We ran DFT-HSE06 on Ga2STe2 (R-3m, rhombohedral) (at the lattice parameters of Sb2STe2) and found that its calculated band gap is 0.00 eV. When SrBiFeSnO6 (R3, rhombohedral) is calculated with DFT-PBEsol (remark: not the ground state; without LO-TO splitting), the highest-frequency Γ mode without LO–TO splitting is 657 cm⁻¹. When Pb2Sn2HgS5 (Cm, monoclinic) (ε_biax = +1.5% in the (001) plane) is calculated with SCAN+rVV10, the calculated band gap is 0.69 eV. We ran DFT-PBEsol on BeSe (P63/mmc) (at 6 GPa) and found that its hole eff. mass (directional harmonic avg.) is 0.391 m_0. We ran PET-OMat-S (machine-learned potential) on InSnCu2 (P-3m1) (P-3m1 order with 50% unlike pairs) and found that its average volume per atom is 19.3 A^3/atom. We ran PET-OMat-S (machine-learned potential) on LuAgMo2O8 (P-3m1) (at 5 GPa) and found that its average volume per atom is 15.6 A^3/atom. When Hf2TiCrN4 (Pmm2) is calculated with DFT-HSE06, the calculated band gap is 0.00 eV. When HfFeIr6 (Fm-3m) is calculated with MS1 (remark: not the ground state), the DOS near EF (about ±0.2 eV) is 1.011 states/eV per atom, the electron spin polarization in an energy window around EF is 36.39 % and the largest on-site spin moment is 3.291 Bohr magnetons. When CdSb4Te7 (P-3m1, trigonal) is calculated with rev-vdW-DF2, the average volume per atom is 31.9 A^3/atom. When Mn2CuC (R-3m, rhombohedral) is calculated with AM05, the total magnetic moment per atom is 1.19 Bohr magnetons per atom. We ran MACE-MPA-0 (machine-learned potential) on Ti3Al3CN5 (P3m1, trigonal) and found that its bulk elastic modulus is 230 GPa. We ran evGW@r²SCAN on Li2SrSnSe4 (I-42m, tetragonal) and found that its calculated minimum direct band gap is 3.626 eV. When CoAg4Cu3 (P3m1, trigonal) (ε_biax = -0.75% in the (10-10) plane) is calculated with DFT-r2SCAN, the total magnetic moment per atom is 0.24 Bohr magnetons per atom. We ran RPA@r²SCAN on Pd3Au2AgIn2 (R3m) and found that its heat of formation is -0.35 eV atom⁻¹. We ran Stillinger-Weber (force field) on wurtzite cadmium telluride (under +3% shear between [0001] and [11-20]) and found that its strain energy per atom is 1.365 meV/atom and its τ is 0.424 GPa. We ran MACE-MPA-0 (machine-learned potential) on PdPtSe4 (Pca21, orthorhombic) and found that its average volume per atom is 20.1 A^3/atom. We ran r²SCAN-L on TiVO4 (Pmc21, orthorhombic) and found that its total magnetic moment per atom is 0.17 Bohr magnetons per atom. When BaMgInGa2 (F222, orthorhombic) is calculated with PET-OMat-S (machine-learned potential), the heat of formation is -0.40 eV atom⁻¹. We ran DFT-PBEsol on CaNb2S6 (C2/m, monoclinic) and found that its hole eff. mass (directional harmonic avg.) is 0.547 m_0, its modulus of rigidity (Hill average) is 16.25 GPa, its VRH-averaged elastic modulus E is 43.24 GPa, its Hill-averaged Poisson ratio is 0.331 and its polycrystalline longitudinal sound velocity is 4.436 km s⁻¹. We ran r²SCANh on AsCl5 (C2/m) (at 1 GPa) and found that its calculated minimum direct band gap is 2.256 eV. We ran AM05 on dinickel boride (I4/mcm, tetragonal) (uniaxial ε_[001] = +1%, ε⊥ = 0) and found that its DOS near EF (about ±0.2 eV) is 0.614 states/eV per atom. We ran DFT-r2SCAN on Ti4InP3 (P63/mmc, hexagonal) and found that its heat of formation is -1.02 eV atom⁻¹. When Ba3CaTi4O10 (I4/mmm, tetragonal) is calculated with MACE-MPA-0 (machine-learned potential), the modulus of rigidity (Hill average) is 50.69 GPa, the VRH-averaged elastic modulus E is 132.8 GPa, the C11 is 258.1 GPa, the C12 is 80.53 GPa, the C13 is 71.91 GPa and the C33 is 136.4 GPa. We ran HSE12s on Cu2AlGaO4 (R-3m, rhombohedral) and found that its elastic-constant Debye temperature TD is 544.7 K. When Li3CuI4 (Amm2, orthorhombic) is calculated with DFT-PBEsol, the heat of formation is -1.08 eV atom⁻¹. When MnFe11Pt2Pd2 (Amm2, orthorhombic) (ε_biax = -2.4% in the (100) plane) is calculated with DFT-PBEsol, the average volume per atom is 12.3 A^3/atom. When CsCl-type iron monosilicide (uniaxial ε_[001] = -1.5%, ε⊥ = 0) is calculated with DFT-r2SCAN (remark: doubtful), the Fermi velocity averaged over the Fermi surface is 1.491 10⁵ m/s. We ran PET-MAD-S 1.6 (machine-learned potential) on Ti2Se (P63/mmc) and found that its average volume per atom is 17.4 A^3/atom. As measured, Ti2Se (Pnnm) has a volume of 16.46 Å³/atom (diffraction). We ran DFT (LDA) on Co3CuAl4 (P2/m, monoclinic) (remark: doubtful: it includes the strain energy of another functional's geometry) and found that its heat of formation is -0.47 eV atom⁻¹. We ran DFT-r2SCAN on Ga3Al3As2Sb4 (P3m1) and found that its modulus of rigidity (Hill average) is 33.85 GPa, its VRH-averaged elastic modulus E is 85.00 GPa, its C11 is 104.9 GPa, its C12 is 37.73 GPa, its C13 is 26.24 GPa and its C33 is 132.2 GPa. We ran PET-OMat-S (machine-learned potential) on Mg3Lu4Al (P4/mmm, tetragonal) and found that its average volume per atom is 24.8 A^3/atom. When Ti4CrN4 (I4/m, tetragonal) is calculated with DFT-PBEsol, the elastic-constant Debye temperature TD is 855.3 K.